Calculated properties

With HSE06@PBE, we obtain for a 2D slab of Ge2PtS3Se3 (biaxial in-plane strain ε = +2%) (remark: doubtful) a conduction band minimum below the vacuum level of 4.91 eV.

With DFT-LDA, we obtain for Ga3AlB2N6 in P-6m2 a conduction-band effective mass of 0.82 m0.

With DFT (PBE), we obtain for spinel Sn3N4 in Fd-3m (P = 9 GPa) an average volume per atom of 13.0 Å3/atom.

With DFT (PBEsol), we obtain for a 2D slab of ZrMoS4 (biaxial in-plane strain ε = +1%) an electron work function of 6.16 eV.

Calculations on Sr2GaTaO6 in I4/m (under uniaxial strain of -1% in the [001] direction) with DFT (PBEsol) yield a unit cell dimension a of 5.568 Å, a c-axis lattice parameter of 7.856 Å, a density ρ of 7.116 g/cm³, an average nearest-neighbor distance ⟨dNN⟩ of 2.099 Å, a distance from oxygen to the closest atom in its first coordination shell of 1.957 Å and a longest O–neighbour distance in the first coordination sphere of 1.988 Å. In experiments on unstrained Sr2GaTaO6 (I4/m), a = 5.575, c = 7.895 Å (295 K, neutron powder diffraction).

Calculations on TaMo3S8 in P-6m2 with DFT (PBE) yield a DOS near EF (about ±0.4 eV) of 0.172 states/eV per atom.

Calculations on NbW2Mo2 in Cm with DFT (r2SCAN) yield a DOS near EF (about ±0.2 eV) of 0.433 states/eV per atom.

Calculations on a 2D slab of SnI2 (same cell size and shape as PbI2) with hybrid DFT (HSE06) yield a valence band maximum below the vacuum level of 6.35 eV.

Calculations on ordered Ge0.25Si0.75 in P3m1 ((0001) in-plane biaxial strain of -1.2%) with PET-OMat-S (machine-learned potential) yield an average volume per atom of 20.7 Å3/atom.

Calculations on Fe3Co4PtPd4 in Pmm2 with vdW-DF-C09 yield a magnetic moment per atom of 1.43 μB/atom.

With r2SCAN0, we obtain for cubic perovskite CaSnO3 in Pm-3m a computed smallest valence-to-conduction band gap at the same k-point of 5.857 eV.

With DFT (r2SCAN), we obtain for TaSiC2 in P6_3mc a DOS near EF (about ±0.2 eV) of 0.325 states/eV per atom.

Calculations on KBiO2 in R-3m (P = 10 GPa) with HSE06@PBE yield a computed smallest valence-to-conduction band gap at the same k-point of 2.818 eV.

With SevenNet-0 (machine-learned potential), we obtain for CaAuAs in P6_3/mmc a bulk elastic modulus of 57 GPa.

With DFT (PBEsol), we obtain for Co in Fm-3m a density ρ of 9.433 g/cm³, an average nearest-neighbor distance ⟨dNN⟩ of 2.448 Å, a unit cell dimension a of 3.462 Å and a Co-site bond length averaged over the 12 nearest neighbours of 2.448 Å. Experiment gives it a density of 8.8 g/cm³ (fcc, 298 K) and a = 3.54 Å (γ, fcc, high-temperature phase).

Calculations on ordered Cd0.5Zn0.5O in P3m1 (ε_biax = -2.25% in the (0001) plane, all other strains zero) with PET-OMAD-S (machine-learned potential) yield a lowest q = 0 optical phonon frequency ν_opt (minus sign if imaginary) of 53.78 cm^-1.

Calculations on β-MnO2 (ε_biax = +2.4% in the (001) plane, all other strains zero) with DFT (PBEsol) yield a magnetic moment per atom of 0.00 μB/atom.

Calculations on SnPtS2Se2 in C2/m with rVV10 yield a heat of formation of -0.39 eV/atom.

With DFT (PBEsol), we obtain for a 2D slab of As2Te3 a unit cell dimension a of 3.984 Å, a unit cell dimension b of 9.943 Å, an average nearest-neighbor distance ⟨dNN⟩ of 2.716 Å, a height difference Δz between the highest and lowest atoms of 6.018 Å, a distance from tellurium to the closest atom in its first coordination shell of 2.639 Å and a longest Te–neighbour distance in the first coordination sphere of 3.191 Å.

Calculations on Janus SnSSe in P3m1 with GW (G0W0 from LDA) yield a computed smallest valence-to-conduction band gap at the same k-point of 1.657 eV.

Calculations on Cs2O in R-3m with DFT (PBE) (remark: doubtful) yield a static relative permittivity of 12.1.

Calculations on a 2D slab of NbS2 (biaxial in-plane strain ε = +2%) with PET-OMat-S (machine-learned potential) (remark: without LO-TO splitting) yield a highest Γ-point phonon frequency of 354 cm^-1.

With SCAN, we obtain for Sc4Al3N7 in R3m a conduction-band effective mass of 0.40 m0.

Calculations on MoRh in R-3m with DFT (PBEsol) yield an average volume per atom of 14.4 Å3/atom.

Calculations on NiZnN2Cl2 in Amm2 with rev-vdW-DF2 yield a heat of formation of 0.18 eV/atom.

With DFT (PBEsol), we obtain for TaAsO in C2/m a heat of formation of -1.16 eV/atom.

Calculations on Bi2FeAlO6 in R-3 ((0001) in-plane biaxial strain of -2%) with DFT (PBEsol) yield a magnetic moment per atom of 0.50 μB/atom.

With PET-OMAD-S (machine-learned potential), we obtain for Nb4AsP3 in C2 an average volume per atom of 16.0 Å3/atom.

With DFT (PBEsol), we obtain for In3GaAl2N6 in Cm an average volume per atom of 13.0 Å3/atom.

Calculations on ordered Ge0.5Si0.5O2 in Cmmm (under uniaxial strain of -2% in the [001] direction) with rigid-ion Morse (force field) yield an E_strain of 4.971 meV atom⁻¹ and an applied uniaxial stress (σ > 0 for tension) of -9.143 GPa.

With DFT (PBEsol), we obtain for TiBiFe2O6 in R3 (P = 6 GPa) (remark: not the ground state) an average volume per atom of 11.0 Å3/atom.

With DFT (PBEsol), we obtain for MgCdS2 in I-42d a density ρ of 3.532 g/cm³, an average nearest-neighbor distance ⟨dNN⟩ of 2.464 Å, a unit cell dimension a of 5.728 Å, a c-axis lattice parameter of 11.51 Å and a S-site bond length averaged over the 4 nearest neighbours of 2.485 Å.